Within HSE12, SrCa<sub>2</sub>O<sub>3</sub> in P-3m1 is found to have a calculated minimum vertical band gap of 5.804 eV.
SnPbGe<sub>7</sub>Si in Cm was studied in GFN1-xTB (tight binding), where its volume per atom equals 26 Å³/atom.
Rb<sub>5</sub>TlC<sub>2</sub>O<sub>6</sub>F<sub>2</sub> in Pm was studied in PBEsol (remark: doubtful: the cell and its end members may not have kept one structure), where its ΔE<sub>mix</sub> vs. P63/m Tl<sub>3</sub>CO<sub>3</sub>F and P63/m Rb<sub>3</sub>CO<sub>3</sub>F equals -7.462 meV atom⁻¹.
Within PBEsol, Zn<sub>8</sub>SnGe<sub>3</sub>O<sub>16</sub> in Cm is found to have a volume per atom of 11 Å³/atom.
Within r²SCAN+SOC, IrSi<sub>2</sub> in Cmce is found to have a calculated E<sub>g</sub> of 0.0 eV.
AgAlSnS<sub>4</sub> in I-4 was studied in LDA, where its electron effective mass equals 0.23 m₀.
Zn<sub>6</sub>S<sub>3</sub>Se<sub>2</sub>Te in P31m was studied in HSE06, where its calculated minimum vertical band gap equals 2.249 eV.
ZrTiGe<sub>2</sub>Si<sub>2</sub> in C2 was studied in PET-OMAD-S (machine-learned potential), where its volume per atom equals 16 Å³/atom.
Pt2ZrS4Te2 in P3m1 was studied in rVV10, where its formation enthalpy equals -0.7 eV per atom.
Within HSE06, Ca<sub>2</sub>RuRhN<sub>2</sub> in Pmmm is found to have a volume per atom of 16 Å³/atom.
Within r²SCAN, Hf3Ag in P4/mmm is found to have a DOS within ~0.2 eV of E<sub>F</sub> of 0.799 states/eV per atom, a free-carrier plasma energy averaged over all directions of 3.165 eV, an intraband plasma energy for polarisation parallel to the basal plane of 3.368 eV, a c-axis Drude plasma frequency of 2.715 eV, a (ρλ)_avg over directions of 17.69 10⁻¹⁶ Ω m² and a basal-plane ρλ of 15.40 10⁻¹⁶ Ω m².
LuAlSi<sub>2</sub>O<sub>7</sub> in C2 was studied in HSE06, where its calculated E<sub>g</sub> equals 6.7 eV.
Within MS-B86bl, VZnSe<sub>2</sub> in P-4m2 is found to have a DOS within ~0.4 eV of E<sub>F</sub> of 0.468 states/eV per atom and a largest on-site spin moment of 2.524 μ_B.
Experimentally, unstrained SiC (3-layer polytype, F-43m) has a highest zone-centre phonon of 795 cm⁻¹ (Raman). 4H-SiC (-0.5% biaxial strain in the (11-20) plane) was studied in PBEsol (remark: without LO-TO splitting), where its top zone-centre optical mode equals 918 1/cm.
MgGeN<sub>2</sub> in R-3m was studied in N12, where its m<sub>h</sub>* (harmonic average over directions) equals 0.716 m₀.
Within PBEsol, NaCaCdInBr<sub>6</sub> in R3 is found to have a stiffness matrix element C33 of 29.53 GPa, a stiffness matrix element C44 of 9.01 GPa, a maximum phonon frequency at Γ (simulation cell) of 190.3 1/cm, a ΔE<sub>mix</sub> vs. R3 NaCa<sub>2</sub>InBr<sub>6</sub> and R3 NaCd<sub>2</sub>InBr<sub>6</sub> of 6.055 meV atom⁻¹, a polycrystalline Poisson's ratio ν (Hill average) of 0.367 and an aggregate compressional wave velocity V<sub>P</sub> of 2.913 km s⁻¹.